Q: What does PBEsol give for the Ta-Cu compound Ta7Cu6 (R-3m, No. 166)?
A: The DOS within ~0.4 eV of E_F is 0.771 states/eV per atom.

Q: What does PET-OMat-S (machine-learned potential) give for YbScRh2Te2 (P-4m2)?
A: The cell volume per atom is 21.7 A^3/atom.

Q: What does evGW0@PBEsol give for tungsten molybdenum oxide (W3MoO12) (I4mm, No. 107) ((110)-plane biaxial strain: -1%)?
A: The calculated band-gap energy is 1.37 eV.

Q: What does HSE06 give for potassium cobalt fluoride (P4/mmm, No. 123) (+1.5% uniaxial deformation along [001], cell otherwise fixed)?
A: The maximum site-projected spin moment is 2.779 μB.
When unstrained KCoF3 (P4/mmm) is measured, the ordered moment is 3.33 μB (powder, for Co, neutron diffraction).

Task: estimate the PBEsol result for half-Heusler NiMnSb (F-43m) (+0.75% biaxial strain in the (001) plane).
Answer: magnetization M 1.33 Bohr magnetons per atom
Experiment gives unstrained NiMnSb (C1b, F-43m) a saturation moment per atom of 1.28 μB.

Task: estimate the r2SCAN result for Ag7Ni2 (I4/mmm) (started as I4/mmm).
Answer: cell volume per atom 15.7 A^3/atom

Task: estimate the HSE06 result for CrPSiO (Pmc21, No. 26) (↑↑↓↓).
Answer: maximum site-projected spin moment 4.000 μB

Q: What does r2SCAN give for SrCaSnGeSe4 (P1, No. 1) (remark: doubtful: the cells may differ in a second way, such as a distortion that only some of them made, so their differences needn't come from the stated change)?
A: The calculated band-gap energy is 1.77 eV.

Q: What does r2SCAN give for NaCaSbCl6 (P312, No. 149)?
A: The cell volume per atom is 27.8 A^3/atom.

Task: estimate the PBEsol result for Sn4Cd2STe5 (P3m1, No. 156).
Answer: formation energy -0.29 eV/atom

Q: What does SCAN+rVV10 give for LaAlSe2 (Cm)?
A: The median optical transition energy is 3.281 eV.

Q: What does PET-OMAD-S (machine-learned potential) give for Sc3Zr2N4 (R-3m)?
A: The bulk modulus B is 165 GPa.